| Compound | Space group | System | Theory | Remark | Result | experiment |
|---|---|---|---|---|---|---|
| cubic SrF2 | - | - | revPBE | - | longitudinal sound velocity 4.89 km s⁻¹; transverse speed of sound 2.70 km s⁻¹; θ_Debye 344 K | longitudinal speed of sound = 5.248 km/s (fluorite, 295 K, Hill average of single-crystal constants, ultrasonic pulse), transverse speed of sound = 2.92 km/s (fluorite), Debye temperature = 372.8 K (fluorite, 300 K, from elastic constants, Hill average of single-crystal constants, ultrasonic pulse) |
| 1T-TiTe2 | P-3m1, no. 164 | - | AM05 | - | ΔEf -0.70 eV atom⁻¹ | formation enthalpy = -50.9 kcal/mol |
| LaRu4P12 | Im-3, no. 204 | - | MS2 | - | magnetic moment per atom 0.00 μB/atom | - |
| B2 NiAl | Pm-3m | - | r2SCAN+D4 | - | second-order elastic constant C33 240 GPa; second-order elastic constant C44 140 GPa; second-order elastic constant C66 140 GPa | C44 = 116 GPa |
| rock-salt ZrN | Fm-3m, no. 225 | - | SCAN | - | a 4.584 Å | a = 4.56 Å (NaCl type) |
| corundum-type Rh2O3 | - | r2SCAN-optimized structure | G0W0 from r2SCAN | - | computed Eg 1.67 eV | band gap = 1.4 eV (I) |
| ThSi2 | P6/mmm | - | optB88-vdW | - | ΔEf -0.54 eV atom⁻¹ | formation enthalpy = -174.1 kJ/mol, or -0.6015 eV/atom (hexagonal, 298 K) |
| CaNb2O6 | Pbcn | - | DFT-PBEsol | - | a 14.948 Å; b lattice parameter 5.762 Å; cell length c 5.193 Å | a = 14.94, b = 5.73, c = 5.22 Å (single crystal, single-crystal X-ray photographs, on the paper's own axes) |
| chalcopyrite-type ZnSnP2 | - | - | OFR2 | - | volume 22.3 Å³ per atom | - |
| hexagonal Ni2P | - | - | r2SCAN+D4 | - | ΔEf -0.52 eV atom⁻¹ | formation enthalpy = -44 kcal/mol (298 K) |
| ErFeO3 | Pnma | - | r2SCANh | in its own antiferromagnetic order; 4f moments left out | magnetic moment per atom 0.00 μB/atom | - |
| LuMnO3 | P63cm | - | r2SCAN+D3 | - | volume 11.8 Å³ per atom | volume = 11.96 Å³/atom (293 K, diffraction) |